C15 NbCr2 in Fd-3m by RPBE -> lattice constant a 6.988 Å; vs observed: a = 6.98 Å (C15)
ruthenium by BEEF-vdW -> lattice constant a 2.730 Å, unit-cell edge length c 4.309 Å; vs observed: a = 2.704, c = 4.281 Å (293 K)
rhombohedral gadolinium iron borate in R32 by PBE0 -> lattice constant a 9.551 Å, unit-cell edge length c 7.607 Å; vs observed: a = 9.52, c = 7.544 Å (297 K, diffraction)
hexagonal calcium zinc oxysulfide in P63mc by BLYP -> lattice constant a 3.817 Å, unit-cell edge length c 11.711 Å; vs observed: a = 3.757 Å (hexagonal)
phenakite (beryllium silicate) by vdW-DF-cx -> lattice constant a 12.538 Å, unit-cell edge length c 8.288 Å; vs observed: a = 12.472, c = 8.252 Å (phenacite, 298 K, X-ray diffraction)
triclinic Tl4Nb2S11 in P-1 by r2SCAN+D3 -> lattice constant a 7.739 Å, lattice parameter b 8.885 Å, unit-cell edge length c 13.240 Å, unit-cell parameter α 72.79 °, β 88.88 °, interaxial angle gamma 85.90 °
scacchite (manganese(II) chloride) in R-3m by AM05 (remark: it relaxed far from the starting structure) -> lattice constant a 3.664 Å, unit-cell edge length c 27.375 Å; vs observed: a = 3.679, c = 17.47 Å (CdCl2 type)
iridarsenite (iridium diarsenide) by vdW-DF2 -> lattice constant a 6.355 Å, lattice parameter b 6.346 Å, unit-cell edge length c 6.444 Å, β 112.49 °; vs observed: a = 6.055, b = 6.072, c = 6.159 Å (powder, on the paper's own axes)
scheelite-type lead tungstate by r2SCAN+rVV10 -> lattice constant a 5.454 Å, unit-cell edge length c 11.924 Å; vs observed: a = 5.44, c = 12.01 Å (tetragonal)
beta-FeSe in P4/nmm by PBE+U -> lattice constant a 4.257 Å, unit-cell edge length c 6.086 Å; vs observed: a = 3.773, c = 5.529 Å (alpha, PbO (B10) type, X-ray diffraction)
monoclinic KCu4AsS4 in P21 by RPBE (remark: it relaxed far from the starting structure) -> lattice constant a 6.732 Å, lattice parameter b 6.598 Å, unit-cell edge length c 10.478 Å, β 106.76 °
triclinic Cs2In2(Te4O10)(TeO3)2 in P-1 by AM05 -> lattice constant a 5.824 Å, lattice parameter b 7.980 Å, unit-cell edge length c 11.247 Å, unit-cell parameter α 78.26 °, β 89.90 °, interaxial angle gamma 72.41 °
tetragonal C12A7 in I-4 by hybrid DFT (HSE06) -> lattice constant a 12.007 Å, unit-cell edge length c 11.906 Å
cubic lanthanum hexaboride in Pm-3m by revTPSS -> lattice constant a 4.135 Å; vs observed: a = 4.145 Å
cubic gadolinium oxide by DFT (PBE) -> lattice constant a 10.853 Å; vs observed: a = 10.79 Å
InAlP2 in I-42d by hybrid DFT (HSE06) -> lattice constant a 5.684 Å, unit-cell edge length c 11.312 Å
vacancy-ordered double perovskite Cs2TeBr6 in Fm-3m by MS2 -> lattice constant a 11.092 Å; vs observed: a = 10.888 Å (diffraction)
layered perovskite distrontium ruthenate by rev-vdW-DF2 -> lattice constant a 3.854 Å, unit-cell edge length c 12.781 Å; vs observed: a = 3.869, c = 12.764 Å (K2NiF4 type)
rock salt strontium telluride by DFT (LDA) -> lattice constant a 6.528 Å; vs observed: a = 6.66 Å (cF8)
cubic Co2TiGa in Fm-3m by rev-vdW-DF2 -> lattice constant a 5.795 Å; vs observed: a = 5.848 Å (diffraction)
cesium-I by rev-vdW-DF2 -> lattice constant a 5.976 Å; vs observed: a = 6.13 Å (bcc, 263 K)
ZrIrSn in P-62c by DFT (PBEsol) -> lattice constant a 7.316 Å, unit-cell edge length c 7.299 Å; vs observed: a = 7.321, c = 7.322 Å (single crystal, single-crystal X-ray diffraction)
beta-MgMoO4 in C2/m by PBE+D3 (remark: D3 may have made this false) -> lattice constant a 10.317 Å, lattice parameter b 9.316 Å, unit-cell edge length c 7.054 Å, β 106.90 °
B2 TmCd by r2SCAN0 -> lattice constant a 3.668 Å; vs observed: a = 3.66 Å
tetragonal gadolinium vanadate in I41/amd by B3LYP -> lattice constant a 7.272 Å, unit-cell edge length c 6.390 Å; vs observed: a = 7.223, c = 6.374 Å (293 K, diffraction)
LiTi2O4 spinel by r2SCANh -> lattice constant a 8.376 Å; vs observed: a = 8.403 Å (normal spinel, powder x-ray diffraction)
orthorhombic yttrium tritelluride in Cmcm by MS2 -> lattice constant a 4.291 Å, lattice parameter b 25.912 Å, unit-cell edge length c 4.294 Å
rynersonite (calcium metatantalate) by r2SCANh -> lattice constant a 11.071 Å, lattice parameter b 7.491 Å, unit-cell edge length c 5.356 Å; vs observed: a = 11.068, b = 7.505, c = 5.378 Å (diffraction, on the paper's own axes)
monoclinic sodium trihydrogen selenite in P21/c by r2SCAN+D3 -> lattice constant a 5.771 Å, lattice parameter b 4.735 Å, unit-cell edge length c 11.547 Å, β 118.57 °
monoclinic CsInTe2 in C2/c by LAK -> lattice constant a 12.772 Å, lattice parameter b 12.766 Å, unit-cell edge length c 18.357 Å, β 99.60 °
cubic potassium tantalate by vdW-DF2 -> lattice constant a 4.074 Å; vs observed: a = 3.99 Å (cubic perovskite, 298 K)
C15 LuRh2 in Fd-3m by BLYP -> lattice constant a 7.583 Å; vs observed: a = 7.412 Å (C15 Cu2Mg type)